LDA+U gives rhombohedral LaFeO3 (R-3c) a magnetic moment of 1.00 μ_B/atom. When LaFeO3 (orthorhombic perovskite, Pnma) is measured, the saturation moment per atom is 0.0088 μB (single crystal, in a saturating field, weak ferromagnetic moment of canted antiferromagnet, bulk).

r²SCAN+rVV10 predicts that MoRuNiAl (F-43m) has a magnetic moment of 0.32 μ_B/atom.

PBEsol predicts that L21 Zr$_{2}$TiAl has a magnetic moment of 0.35 μ_B/atom.

PBEsol+SOC predicts that the nickel platinum germanide NiPtGe (F-43m) (on the lattice of PdPtGe) has a magnetic moment of 0.00 μ_B/atom.

rVV10 predicts that VSeBr (P2$_{1}$/m) (at 2 GPa) (remark: doubtful: it relaxed to a cell whose proportions differ from the given one's by over 8%) has a magnetic moment of 0.04 μ_B/atom.

rSCAN gives intermetallic NiPt (P4/mmm) (on the lattice of RuPt) a magnetic moment of 0.66 μ_B/atom. When unstrained NiPt (disordered, Fm-3m) is measured, the saturation moment per atom is 0.25 μB (disordered, vibrating sample magnetometer).

r²SCAN+rVV10 predicts that the strontium magnesium cobalt oxide Sr$_{3}$MgCo$_{2}$O$_{6}$ (C2) (remark: not the ground state) has a magnetic moment of 0.50 μ_B/atom.

PBEsol predicts that intermetallic Zr$_{2}$TiCu$_{2}$In$_{3}$ (Amm2) has a magnetic moment of 0.04 μ_B/atom.

r²SCAN+SOC predicts that the lithium ruthenium bismuth oxide LiRuBi$_{2}$O$_{6}$ (R3) (remark: not the ground state) has a magnetic moment of 0.30 μ_B/atom.

r2SCAN predicts that ordered Zr$_{0.5}$Ti$_{0.5}$Zn$_{2}$ (F-43m) (+2.25% biaxial strain in the (001) plane, other dimensions held) has a magnetic moment of 0.44 μ_B/atom.

BEEF-vdW gives the calcium molybdenum oxide CaMo$_{2}$O$_{4}$ (I4$_{1}$/amd) a magnetic moment of 0.00 μ_B/atom.

N12 predicts that NdTeSe2O (P4/nmm) has a magnetic moment of 0.61 μ_B/atom.

r2SCAN gives L12 Pt$_{3}$Ni (remark: doubtful) a magnetic moment of 0.45 μ_B/atom.

r2SCAN predicts that MoVS2Se2 (P3m1) (at 3 GPa) has a magnetic moment of 0.16 μ_B/atom.

r²SCAN-L predicts that intermetallic MnFeAl$_{2}$ (P4/mmm) has a magnetic moment of 0.63 μ_B/atom. Experiment gives MnFeAl2 (alloy, Pm-3m) a saturation moment per atom of 0.44 μB (2 K, SQUID).

WC predicts that intermetallic WRuCoPt (Pmmm) has a magnetic moment of 0.13 μ_B/atom.

PBEsol gives intermetallic MoFe$_{3}$ (I4/mmm) (remark: doubtful) a magnetic moment of 0.21 μ_B/atom.

TM predicts that intermetallic MnFe$_{2}$In$_{3}$ (P4/mmm) has a magnetic moment of 1.31 μ_B/atom.

SCAN gives the rubidium iron fluoride RbFeF$_{6}$ (R-3m) (on the lattice of RbRuF6) a magnetic moment of 0.38 μ_B/atom.

r2SCAN predicts that intermetallic TaCo$_{2}$Al (Fm-3m) (-2.25% uniaxial strain along [110]) has a magnetic moment of 0.50 μ_B/atom. Measurements on unstrained TaCo2Al (Fm-3m) find a saturation moment per atom of 0.375 μB.

LDA gives the cadmium manganese tin oxide CdMn$_{2}$SnO$_{6}$ (R3) a magnetic moment of 0.80 μ_B/atom.

r2SCAN predicts that the manganese oxide MnO (Cmc2$_{1}$) (-3% biaxial strain in the (001) plane, other dimensions held) has a magnetic moment of 0.00 μ_B/atom.

LDA gives CaMn3O6 (R3) a magnetic moment of 0.10 μ_B/atom.

PBEsol predicts that intermetallic RhAg$_{2}$ (I4/mmm) has a magnetic moment of 0.10 μ_B/atom.

PBEsol gives intermetallic V$_{4}$In$_{3}$ (P6/mmm) (on the lattice of Ti4In3) (remark: doubtful) a magnetic moment of 0.40 μ_B/atom.

HSE06 predicts that MnFeInGa (Pmmm) (-3% biaxial strain in the (010) plane, other dimensions held) has a magnetic moment of 1.67 μ_B/atom.

PBEsol gives the manganese cadmium chloride MnCdCl$_{2}$ (C2/m) a magnetic moment of 0.00 μ_B/atom.

PBEsol gives ErRh2PtB (P4/mmm, no. 123) a magnetic moment of 0.58 μ_B/atom.

r²SCAN+rVV10 gives the chromium cadmium gallium fluoride CrCdGaF$_{6}$ (P312) a magnetic moment of 0.33 μ_B/atom.

HSE06 gives Cs$_{2}$KMoBrF$_{5}$ (I4mm) (+1.5% biaxial strain in the (001) plane) a magnetic moment of 0.30 μ_B/atom.

vdW-DF2 gives MnTiF6 (P-1) a magnetic moment of 0.00 μ_B/atom.

LDA+U predicts that Ba$_{2}$MnO$_{2}$Cl$_{2}$ (I4/mmm) (on the lattice of Sr2MnO2Cl2) has a magnetic moment of 0.71 μ_B/atom.